Calculated properties

MoTaN (space group P4/nmm, #129); DFT-PBEsol; electrical resistivity at 300 K: 11.2 μΩ·cm
SnSc3N (space group Pm-3m, #221); DFT-r2SCAN; electrical resistivity at 300 K: 33.2 μΩ·cm
L12 ZrIr3 (space group Pm-3m); DFT-r2SCAN; electrical resistivity at 300 K: 9.4 μΩ·cm
WB2 (space group Pmmn, #59); DFT-PBEsol; electrical resistivity at 300 K: 9.3 μΩ·cm; vs measured: WB2 (P63/mmc): resistivity = 23.49 μΩ cm (polycrystal, 295 K, four-point probe)
Pd3In (space group P4/mmm); DFT-r2SCAN; electrical resistivity at 300 K: 11.1 μΩ·cm
AuAg (space group P4/nmm, #129); DFT-PBEsol; electrical resistivity at 300 K: 2.4 μΩ·cm
ordered TiGe0.5Si1.5 (space group C2, #5); DFT-r2SCAN; electrical resistivity at 300 K: 12.4 μΩ·cm
Ga5CoSc (space group P4/mmm, #123); DFT-PBEsol; electrical resistivity at 300 K: 13.9 μΩ·cm